Simulation summary

| formula | symmetry | system | theory | remark | E_form [eV/atom] | lab value |
|---|---|---|---|---|---|---|
| orthorhombic Rh2S3 | Pbcn | - | vdW-DF-cx | - | -0.58 | formation enthalpy -262.47 kJ/mol, or -0.54406 eV/atom (298 K) |
| Y3Sc2Al3O12 | Ia-3d | - | DFT (PBE) | - | -3.39 | - |
| zinc-blende AlP | F-43m | - | r2SCAN-L | - | -0.74 | formation enthalpy -39.8 kcal/mol (298 K) |
| MnSO4 | Cmcm | on the r2SCAN+U structure | RPA | from α-Mn and O₂ molecules | -1.75 | formation enthalpy -254.6 kcal/mol (298 K, evaluated from literature data) |
| cubic Zr3N4 | - | - | r2SCAN+D3 | - | -1.82 | - |
| Tl3CuNb2Se12 | P21/c | - | DFT (PBE) | it relaxed far from the starting structure | -0.47 | - |
| fluorite-type SrCl2 | Fm-3m | on the r2SCAN+rVV10 structure | RPA | - | -2.85 | formation enthalpy -828.9 kJ/mol, or -2.864 eV/atom (cubic, 298 K) |
| fluorite UO2 | - | - | PBE0 | - | -3.85 | formation enthalpy -1085 kJ/mol (uraninite, 298.15 K, combustion calorimetry) |
| AlB2-type YB2 | - | - | optB86b-vdW | - | -0.65 | - |
| orthorhombic BaMnF4 | Cmc21 | - | revTPSS | - | -3.09 | - |
| demicheleite-(Br) (BiSBr) | - | - | r2SCAN+D3 | - | -0.65 | formation enthalpy -168.2 kJ/mol, or -0.5811 eV/atom (powder, 298 K, decomposition pressure measurements) |
| orthorhombic K2AgVS4 | Fddd | - | r2SCAN meta-GGA | - | -1.12 | - |
| cubic BAs | F-43m | - | r2SCAN0 | - | -0.14 | - |
| P-phase NaNbO3 | Pbcm | - | r2SCAN meta-GGA | - | -2.76 | formation enthalpy -1287 kJ/mol (orthorhombic, 298 K) |
| monoclinic Rb4Ge(P2S6)2 | C2/c | - | MS2 | - | -0.76 | - |
| chalcopyrite ZnGeAs2 | I-42d | - | B3LYP | - | -0.24 | formation enthalpy -73.2 kJ/mol |
| eulytine-type Bi4Ge3O12 | - | - | r2SCAN+rVV10 | - | -1.65 | - |
| KAg2SbS3 | P-1 | - | vdW-DF-cx | - | -0.46 | - |
| orthorhombic CsNbB2O6 | Pmn21 | - | optB86b-vdW | - | -2.65 | - |
| CoBr2 | P-3m1 | - | vdW-DF2 | - | -0.43 | formation enthalpy -55.5 kcal/mol (298 K) |
| C15 RbBi2 | - | - | PBE+D3 | - | -0.32 | - |
| tetragonal SrMoO4 | - | - | B3LYP | - | -2.79 | formation enthalpy -370 kcal/mol (298 K) |
| tetragonal K2ZnSn2Se6 | P4/ncc | - | B3LYP | - | -0.85 | - |
| B20 PtAl | P213 | - | OFR2 | - | -1.04 | formation enthalpy -47.95 kcal/mol (298 K) |